DFT results

With DFT-r2SCAN, we obtain for ZrRuCoGa(110) (F-43m) (6.5 Å thick film) a surface energy of 2.19 J/m2.
Calculations on InGa4Al2As7 (R3m) with mBEEF yield a calculated widest gap near the Fermi level of 0.595 eV and a calculated gap between filled and empty levels of 0.595 eV.
With DFT-r2SCAN, we obtain for neutral antisite boron on the phosphorus sublattice (site 3 of 6) in Ga2B2P3Sb (P1) (32 atoms per supercell) (remark: doubtful: the result may have an error that comes from the set-up or the analysis) a mean outward shift of the defect site's first shell of neighbours of -0.178 Å.
Calculations on MgPt2Ga(11-20) (P63/mmc) (10.6 Å thick film) with HISS (remark: doubtful) yield a density of states within about 0.2 eV of the Fermi level of 0.313 states/eV per atom.
Calculations on InAl3GaSb5 (Cm) with DFT-PBEsol yield a volume of 30.1 Å³/atom.
With rigid-ion Morse (force field), we obtain for MgZnTi2O6 (R3) a bulk modulus of 165 GPa.
Calculations on a neutral iron-site vacancy in filled skutterudite NdFe4P12 (34 atoms per supercell) with DFT-PBEsol yield a density of states within about 0.4 eV of the Fermi level of 0.466 states/eV per atom, a spin polarisation near the Fermi level of 58.09 %, a net spin moment of the cell of 6.062 μB and a largest spin moment on one atom of 2.929 μB.
Calculations on a neutral chlorine-site vacancy (4-fold site) in CsPb2Cl5 (Immm) (32 atoms per supercell) with DD-r2SCANH yield a calculated widest gap near the Fermi level of 2.712 eV, a calculated gap between filled and empty levels of 2.082 eV, a net spin moment of the cell of 1 μB and a largest spin moment on one atom of 0.163 μB. Measurements on undoped CsPb2Cl5 (tetragonal layered, I4/mcm) find an optical gap of 4.27 eV (optical absorption).
Calculations on Sc3AsS2 (C2/m) with DFT-r2SCAN yield a bulk modulus of 99 GPa.
With DFT (LDA), we obtain for TaNbCo2(010) (P21/m) (3.9 Å thick film) a work function of 4.75 eV.
With DFT-r2SCAN, we obtain for RbFeO6I (P312) (remark: doubtful) a hole mass (harmonic mean over directions) of 3.538 m_e.
Calculations on a neutral fluorine-site vacancy (next to 2 Mn) in MgMn2P2O8F2 (P1) (30 atoms per supercell, pure elements as reference) with DFT-r2SCAN (remark: doubtful: the cell isn't fully relaxed) yield a formation energy of 3.58 eV.
With r2SCAN+rVV10, we obtain for SrPS4(110) (P-1) (10.8 Å thick film) an ionization energy of 6.31 eV.
Calculations on Cs3CuF6 (P-1) with PBEsol+U+D3(BJ) yield a largest spin moment on one atom of 1.105 μB.
Calculations on antimony substituting for rhodium in MgRhF6 (R-3) (1 out of 4) with DFT-HSE06 yield a calculated widest gap near the Fermi level of 2.490 eV, a calculated gap between filled and empty levels of 0.055 eV, a net spin moment of the cell of 2 μB and a largest spin moment on one atom of 0.507 μB.
Calculations on PdNiSn (P21/m) with DFT-HSE06 yield a volume of 15.6 Å³/atom.